When RhNi2Zn3 (space group P4/mmm) is calculated with HSE, the calculated band gap is 0.00 eV.
We ran GGA-PBEsol on TlInF3 (space group C2/m) and found that its calculated band gap is 1.95 eV.
When Ni3GeTe2 (space group P63/mmc) is calculated with rMS-RPBEl, the calculated band gap is 0.00 eV.
When SZO (space group C2/c) is calculated with HSE12, the calculated band gap is 6.24 eV.
We ran HSE on a (110) slab of Co4Pt5Ni (space group P4/mmm) (3.8 Å thick layer) and found that its calculated band gap is 0.00 eV.
When the (101) surface of CrIr (space group P4/mmm) (4.3 Å film) is calculated with GGA-PBEsol, the calculated band gap is 0.00 eV.
When a (10-10) slab of CoIn (space group P6/mmm) (10.4 Å thick layer) is calculated with r2SCAN+rVV10, the calculated band gap is 0.00 eV.
When the (100) surface of Hf2CoGe2 (space group P4/mbm) (12.4 Å film) is calculated with r2SCAN+rVV10, the calculated band gap is 0.00 eV.
When a (010) slab of chromium diarsenide (space group Cmc21) (17.0 Å thick layer) is calculated with rSCAN, the calculated band gap is 0.00 eV.
When a (100) slab of TiSi2C3 (space group Imm2) (9.4 Å thick layer) is calculated with HSE, the calculated band gap is 1.63 eV.
We ran TASK on a (10-10) slab of TiPdIn (space group P63/mmc) (16.0 Å thick layer) and found that its calculated band gap is 0.00 eV.
When a (11-20) slab of BaMoF6 (space group R-3m) (3.7 Å thick layer) is calculated with GGA-PBEsol (remark: doubtful: the gap is so narrow that the bands may be crossed or inverted), the calculated band gap is 0.14 eV.
When cubic spinel zinc germanate is calculated with DD-r2SCANH, the calculated band gap is 4.18 eV. In the lab, Zn2GeO4 (R-3) shows a band gap of 4.68 eV.
When a (10-10) slab of RhCo (space group P-3m1) (9.0 Å thick layer) is calculated with HSE, the calculated band gap is 0.00 eV.
When InSbSe (space group Cm) is calculated with HSE06+D3, the calculated band gap is 1.53 eV.
We ran HSE06+D3(BJ) on an ultrathin sheet of Hf2TaS4Se2 (space group C2/m) (4 monolayers) and found that its calculated band gap is 0.00 eV.
When Tl2HgSe2 (space group Pbam) is calculated with LDA, the calculated band gap is 0.00 eV.
We ran r2SCAN+D3(BJ)-ATM on a (100) slab of ScRhPtIn (space group I-4m2) (8.5 Å thick layer) and found that its calculated band gap is 0.00 eV.
When a (10-10) slab of IrAl6Si2 (space group P-62m) (17.3 Å thick layer) is calculated with mBEEF, the calculated band gap is 0.00 eV.
When Sr3SiO (space group Pnma) is calculated with PBE0-1/3, the calculated band gap is 1.75 eV. As measured, it has a band gap of 0.84 eV (powder, diffuse reflectance).
When a (110) slab of MgNi2Al (space group Fm-3m) (8.3 Å thick layer) is calculated with HISS, the calculated band gap is 0.00 eV.
We ran HSE03 on Ti3Ir (space group Immm) and found that its calculated band gap is 0.00 eV. Experiment gives Ti3Ir (A15, Pm-3n) a band gap of 0 eV (a metal, no gap).
We ran HSE03 on a (001) slab of Sc2Ge (space group P4/nmm) (22.3 Å thick layer) and found that its calculated band gap is 0.00 eV.
When the (110) surface of NiAu2 (space group I4/mmm) (6.0 Å film) is calculated with HSE, the calculated band gap is 0.00 eV.
When ordered Bi2S0.5Te2.5 (space group Cm) is calculated with GLLB-SC, the calculated band gap is 1.01 eV.
When a (110)-oriented slab of NiAlP (approximately 12 Å thick, indexed in the ordered unit cell, with Tl on the outermost Al sites) is calculated with r²SCAN, the calculated band gap is 0.00 eV.
We ran GGA-PBEsol on a (100) slab of HfTa2Ge2 (space group P4/mbm) (6.9 Å thick layer) and found that its calculated band gap is 0.00 eV.
When a (110) slab of Ti2Nb2CN3 (space group P4/mmm) (10.8 Å thick layer) is calculated with HISS, the calculated band gap is 0.00 eV.
We ran SCAN on Ba2Sr2O3 (space group Cmm2) and found that its calculated band gap is 0.50 eV.
When B1 cadmium oxide is calculated with rev-vdW-DF2, the calculated band gap is 0.00 eV. Measurements on it find an optical gap of 2.5 eV (direct).
We ran r2SCAN+D3(BJ)+SOC on Bi5SbS3Te6 (space group Cm) and found that its calculated band gap is 0.00 eV.
When PtV2Se6 (space group C2/m) is calculated with r2SCAN+D3(BJ), the calculated band gap is 0.00 eV.